Crystal, Space group, System, lab value, Theory, Remark, Result
Al4P3As, "R3m, #160", "neutral arsenic vacancy, 32-atom cell, from the pure elements", -, LAK, doubtful: it includes the strain energy of another functional's geometry, formation energy 4.67 eV
Au2O3 (digold trioxide), "Fdd2, #43", "(010) face, 6.5 Å film", -, DFT (PBE), -, ionization energy 6.56 eV
Mo2S3Se, "P3m1, #156", "antimony atom occupying a selenium lattice site, 1 in 4", "Mo2S3Se (alloy, P63/mmc): optical gap = 1.79 eV (1 layer, photoluminescence)", hybrid DFT (HSE06), -, calculated widest gap near the Fermi level 0.752 eV; calculated gap between filled and empty levels 0.000 eV
wurtzite InAs, P63mc, "(10-10) surface, 11.2 Å film", "InAs (wurtzite, P63mc): band gap = 0.44 eV (nanostructure, 300 K, polarized photocurrent spectroscopy)", RPBE, -, calculated band gap 0.76 eV
AuSbTe2, R3m, "(11-20) surface, 4.2 Å film", -, PET-MAD-S 1.6 (machine-learned potential), -, surface energy 0.33 J/m²
tin germanide (SnGe15), "Cm, #8", -, -, DFT (r2SCAN), -, density of states within about 0.4 eV of the Fermi level 0.049 states/eV per atom
In8AsPSb6, "Imm2, #44", -, -, SevenNet-l3i5 (machine-learned potential), -, shear modulus (Hill average) 14.82 GPa; Young's modulus (Hill average) 39.68 GPa; highest zone-centre vibration of the computed cell 269.3 cm⁻¹; energy of mixing from In4AsSb3 and In4PSb3 in the Amm2 structure -1.300 meV/atom; Poisson's ratio (Hill average) 0.339; Vickers hardness (empirical estimate) 2.238 GPa
rock salt niobium(IV) carbide, "Fm-3m, #225", "neutral carbon vacancy, 54-atom cell", -, DFT (r2SCAN), -, density of states within about 0.4 eV of the Fermi level 0.381 states/eV per atom
AuBr, P42/ncm, "sheet, 1 layer", -, HSE06@PBE, -, calculated smallest direct gap 2.877 eV
L10 AuCu, P4/mmm, "(110) surface, 6.0 Å film", -, MACE-MPA-0 (machine-learned potential), -, surface energy 1.00 J/m²
tantalum niobium carbide (TaNbC2), "R-3m, #166", "vanadium atom occupying a tantalum lattice site, 1 in 7", -, DFT (r2SCAN), -, lattice constant a 3.151 Å; lattice constant c 15.45 Å; mean distance from the doped site to its 6 nearest neighbours 2.207 Å; change in volume per atom -1.014 %
NiAgCu2 intermetallic, "I-4m2, #119", -, -, DFT (r2SCAN), -, density of states within about 0.2 eV of the Fermi level 0.446 states/eV per atom; mean Fermi velocity 6.055 10⁵ m/s
SrSnPb2 intermetallic, "P4/mmm, #123", -, -, WC, -, highest zone-centre vibration of the computed cell 132.3 cm⁻¹
TiGeSi, Fdd2, -, -, AM05, -, density of states within about 0.2 eV of the Fermi level 0.350 states/eV per atom
lanthanum nickel germanide (LaNi2Ge2), "I4/mmm, #139", -, -, DFT (PBEsol), -, volume 16.9 Å³ per atom
Hf3S2Se2Te2, -, "neutral Hf vacancy (next to 1 S, 3 Se and 2 Te) in a sheet, 27-atom cell", -, DFT (PBE), -, density of states within about 0.4 eV of the Fermi level 0.259 states/eV per atom
MoNi intermetallic, "P4/mmm, #123", "(110) face, 9.2 Å film", -, DFT (PBE), -, density of states within about 0.2 eV of the Fermi level 1.018 states/eV per atom
copper indium gallium oxide (Cu2InGaO4), "P-3m1, #164", "neutral indium vacancy, 32-atom cell, from the pure elements", -, MACE-MPA-0+D3(BJ) (machine-learned potential), -, formation energy 5.07 eV
L10 NiCu, -, "(101) face, 10.0 Å film", -, DFT-LDA, -, mean distance to the nearest neighbour 2.416 Å; distance between the film's outermost nuclei 8.044 Å; shortest distance between two atoms 2.380 Å
rhombohedral sodium niobium oxide, "R3c, #161", "(11-20) face, 5.4 Å film", -, PBE0@PBE, -, electron affinity 1.20 eV
SrLa, P-6m2, -, -, optB88-vdW, doubtful: it includes the strain energy of another functional's geometry, formation energy 0.09 eV per atom
indium gallium telluride (InGaTe2), "R-3m, #166", "palladium atom occupying an indium lattice site, 1 in 7", -, DFT (r2SCAN), -, substitution energy -0.08 eV
black arsenic, -, "two-dimensional crystal, 1 layer", -, DFT-LDA, doubtful: it relaxed to a cell whose proportions differ from the given one's by over 8%, cleavage energy 0.47 J/m²
delafossite silver aluminum oxide, "R-3m, #166", "(11-20) face, 8.7 Å film", -, DFT (PBE), -, mean distance to the nearest neighbour 1.919 Å; distance between the film's outermost nuclei 7.562 Å; shortest distance between two atoms 1.786 Å
PtAgCuZn intermetallic, -, "film with its surfaces parallel to the (110) planes, about 9 Å thick (on the ordered crystal's own axes), with Au for the outermost Ag", -, DFT (PBEsol), -, density of states within about 0.2 eV of the Fermi level 0.382 states/eV per atom
thenardite (Na2SO4), Fddd, "(010) surface, 7.1 Å film", -, MACE-MPA-0 (machine-learned potential), -, surface energy 0.50 J/m²
InAl2P2As, "Imm2, #44", "(100) face, 6.0 Å film", -, DFT (PBEsol), -, calculated band gap 0.44 eV
CdZnSSe, "R3m, #160", "phosphorus atom occupying a sulfur lattice site, 14.3% P", -, DFT (PBE), -, lattice constant a 4.063 Å; lattice constant c 20.67 Å; mean distance from the doped site to its 4 nearest neighbours 2.386 Å; change in volume per atom -0.419 %
Ga2NAs, "R3m, #160", "(11-20) face, 5.4 Å film", -, PBE+D3(BJ), doubtful: it includes the strain energy of another functional's geometry, surface energy 0.65 J/m²
In2ScGaAl4N8, "Cm, #8", -, -, DFT (PBE), -, density 4.666 g/cm³; mean distance to the nearest neighbour 1.948 Å; lattice constant a 10.76 Å; lattice constant b 6.573 Å; lattice constant c 7.822 Å; β of the conventional cell 133.5 °
lanthanum yttrium chloride (LaYCl6), "P-6, #174", "neutral lithium interstitial, 24-atom cell, from the pure elements", -, DFT (r2SCAN), doubtful: it includes the strain energy of another functional's geometry, formation energy 0.04 eV
zinc-blende InSb, F-43m, "(110) surface, 7.0 Å film", -, PET-MAD-S 1.6 (machine-learned potential), -, surface energy 0.49 J/m²